Simulation summary

Calculations on a (10-10) slab of UAu2 [P6/mmm] (slab thickness = 12.4 Å) with GGA-PBEsol (remark: not the ground state) yield a ⟨dNN⟩ of 2.823 Å, a vertical distance between the film's topmost and bottommost nuclei of 11.08 Å and a minimum nearest-neighbour distance of 2.758 Å.
Measurements on bulk MoP2 (orthorhombic Cmc21) find a band gap of 0 eV (metallic, no gap). With HISS, we obtain for a (100) slab of molybdenum diphosphide [Cmc21] (slab thickness = 7.8 Å) a theoretical band-gap energy of 0.0 eV.
Calculations on Cu replacing Pd in BaPdAg2In4 [R-3m] (1 in every 4 substituted) with r²SCAN+rVV10 yield a N(E) within ~0.4 eV of EF of 0.379 states/eV per atom.
Calculations on Zn replacing Cd in Ra2CdBi2 [C2/c] (1 in every 6 substituted) with PET-MAD-S 1.6 (machine-learned potential) yield a substitution energy of 0.3 eV.
Calculations on Si replacing Al in Ti3ZnAl [C2/c] (1 in every 6 substituted) with GGA-PBEsol yield a N(E) within ~0.4 eV of EF of 0.959 states/eV per atom.
With M06-SX, we obtain for Ga substituting for Zn (site 2 of 4) in Mg2Zn4S5Se [Cm] (1 in 12) a theoretical width of the largest electronic gap close to EF of 2.286 eV and a largest atomic spin magnetic moment of 0.229 Bohr magnetons.
With r²SCAN+rVV10, we obtain for the (110) surface of Ti4MnRh3 [P4/mmm] (4.2 Å film) a surface energy per unit area of 2.4 J m⁻².
With HSE, we obtain for Y2Re3NiSi4 [P-4m2] a N(E) within ~0.4 eV of EF of 0.460 states/eV per atom.
Calculations on the (100) surface of Rb2PdH4 [I4/mmm] (9.0 Å film) with GGA-PBEsol yield a theoretical min. direct gap of 2.727 eV.
With CAM-B3LYP, we obtain for a neutral O-site vacancy (5-fold site) in Dion–Jacobson phase CsSr2Nb3O10 (32-atom host supercell) (remark: doubtful: the k-mesh, or the interpolation on it, may be too coarse) a theoretical width of the largest electronic gap close to EF of 3.610 eV, a total spin magnetic moment of the cell of 0.500 Bohr magnetons and a largest atomic spin magnetic moment of 0.111 Bohr magnetons.
With r²SCAN+rVV10, we obtain for a (110) slab of Fe2Co2Ni [I4mm] (slab thickness = 6.9 Å) a N(E) within ~0.2 eV of EF of 0.749 states/eV per atom, a spin polarization near the Fermi level of -56.64 % and a largest atomic spin magnetic moment of 3.187 Bohr magnetons.
Calculations on Ag replacing Cu in YCuO3 [Pbcm] (1 in every 8 substituted) with HSE yield a theoretical width of the largest electronic gap close to EF of 2.612 eV and a theoretical gap between the highest occupied and lowest unoccupied levels of 2.612 eV.
Calculations on Ti2N2S [Cmc21] with PBEsol+DMFT yield a theoretical band-gap energy of 2.0 eV.
Experimentally, GaTe (P63/mmc) has a smallest direct gap of 1.45 eV (film, optical transmission). With r²SCAN+rVV10, we obtain for hexagonal gallium(II) telluride a theoretical width of the largest electronic gap close to EF of 0.522 eV and a theoretical gap between the highest occupied and lowest unoccupied levels of 0.522 eV.
Calculations on CoNiCu3Al5 [P4mm] with GGA-PBEsol yield a K0 of 150 GPa.
With PET-OMAD-S (machine-learned potential), we obtain for VWIrRh5 [Amm2] a volume of 14 Å³/atom.
With SevenNet-l3i5 (machine-learned potential), we obtain for BaNiGa3 [I4mm] an E_f of -0.4 eV per atom.
Calculations on a (100) slab of Y2Sb [I4/mmm] (slab thickness = 8.7 Å) with GGA-PBEsol yield an E_vac − EF of 3.2 eV.
With PET-MAD-S 1.6 (machine-learned potential), we obtain for Sb replacing W (site 2 of 2) in W2MoVSe8 [Pmm2] (1 in every 4 substituted) (remark: doubtful: it includes the strain energy of another functional's geometry) a substitution energy of 4.1 eV.
Calculations on V substituting for Ti in BaTiN2 [P4/nmm] (1 in 8) with GGA-PBEsol (remark: doubtful: the moment doesn't fit the electron count, so bands are partly filled on this k-mesh) yield a total spin magnetic moment of the cell of 0.778 Bohr magnetons and a largest atomic spin magnetic moment of 0.361 Bohr magnetons.
Calculations on a (001) slab of barium molybdate [P21/m] (slab thickness = 7.5 Å) with GGA-PBEsol yield a valence band maximum below the vacuum level of 5.9 eV.
With r²SCAN+SOC, we obtain for a (110) slab of Ca2PtAu [P21/m] (slab thickness = 10.2 Å) an E_vac − EF of 3.9 eV.
With MACE-MPA-0 (machine-learned potential), we obtain for Lu5ScSe4S4 [P1] a volume of 24 Å³/atom.
Calculations on a (110) slab of TiTaNiAu [P4mm] (slab thickness = 9.0 Å) with DFT-LDA yield an E_vac − EF of 4.8 eV.